Calculated properties

Formula & Symmetry & Case & measured & Functional & Remark & Calculated least direct gap [eV] \\
\hline
Cd3Cs2Te4 & Ibam, No. 72 & r2SCAN+rVV10 optimized structure & band gap 2.45 eV (single crystal, direct, undoped) & B3LYP & - & 2.81 \\
BaNaP3O9 & P212121, No. 19 & geometry optimized with r2SCAN & - & PBE0 & - & 8.22 \\
ilmenite sodium metabismuthate & R-3, No. 148 & - & - & HSE06+D3 & - & 3.01 \\
BiTeCl & P63mc & on the r2SCAN+rVV10 structure & band gap 0.77 eV (an absorption edge that doping may raise slightly, at 5 K, by infrared transmission, on thin flakes) & QSGW & - & 2.36 \\
In6S7 & P21/m & - & band gap 0.75 eV (intrinsic dark conductivity) & HSE06+D3 & - & 0.63 \\
CuSO4 & Pnma & - & - & r²SCAN0 & - & 5.55 \\
pyrite FeS2 & Pa-3 & - & - & B3LYP & - & 3.33 \\
antifluorite dipotassium monoxide & Fm-3m, No. 225 & - & - & LAK & - & 2.63 \\
uranous oxide & Fm-3m, No. 225 & after r2SCAN+U structural relaxation & band gap 2.1 eV & LC-ωPBE & - & 8.58 \\
Pb2RbBr5 & I4/mcm, No. 140 & r2SCAN+rVV10 optimized structure & optical gap 3.42 eV (polarized optical absorption edge) & r²SCAN0 & - & 4.92 \\
α-strontium metasilicate & - & - & - & BEEF-vdW & - & 4.82 \\
TbInO3 & P63cm & on the r2SCAN structure & - & G0W0@PBE & 4f levels left out & 3.96 \\